Calculated properties

WMo3S5Se3 (space group Pm), under uniaxial strain of +3% in the [010] direction, other dimensions fixed
functional: DFT (PBE)
calculated energy band gap: 0.74 eV

Ca2VN3 (space group C2/c), at 4 GPa
functional: MACE-MPA-0 (machine-learned potential)
volume per atom: 13.6 A^3/atom
experiment: Ca2VN3 (C2/c) at ambient pressure: volume 14.09 Å³/atom (293 K, diffraction)

MgNbPBr (space group Pmm2), at the lattice parameters of MgVPBr
functional: DFT (PBE)
calculated energy band gap: 0.00 eV

KLaHf2S6 (space group P4/mmm)
functional: revPBE
volume per atom: 25.0 A^3/atom

SnSi5 (space group P3m1), (0001)-plane biaxial strain: +1.2%
functional: DFT (r2SCAN)
lowest zone-center optical phonon frequency (negative if imaginary): 72.40 cm⁻¹

HfS2O6 (space group Pa-3)
functional: MACE-MPA-0 (machine-learned potential)
lowest zone-center optical phonon frequency (negative if imaginary): 54.80 cm⁻¹

ordered Ge2.5Si0.5N4 (space group Pm), (001)-plane biaxial strain: -2.4%
functional: DFT (PBEsol)
E_strain: 16.28 meV/atom
mean biaxial stress (tension positive): -9.223 GPa

MgCdZn2O4 (space group P3m1), under uniaxial strain of +2% in the [11-20] direction, other dimensions fixed
functional: HSE06@PBE
calculated energy band gap: 1.90 eV

TiW2NbC4 (space group Pmm2), at 15 GPa
functional: DFT (r2SCAN)
d_max from Nb to its first coordination shell: 2.236 Å
ΔV/V: -4.427 %

FeB (space group Pnma), (010)-plane biaxial strain: +2%
functional: DFT (PBEsol)
electronic density of states near the Fermi level (within about 0.2 eV): 0.782 states/eV per atom
spin polarization around the Fermi energy: -72.85 %
maximum spin magnetic moment on a single atom: 1.220 μB
mean biaxial stress (tension positive): 8.022 GPa
experiment: unstrained FeB (Pnma): ordered moment 1.1 μB (for Fe, 4 K, magnetisation)

Te-I, (10-10)-plane biaxial strain: +1.5%
functional: HSE06+D3(BJ)
calculated energy band gap: 0.56 eV
experiment: unstrained Te (P3121): band gap 0.33 eV

AgCu2Al (space group P3m1)
functional: PBE+D3
electronic density of states near the Fermi level (within about 0.4 eV): 0.260 states/eV per atom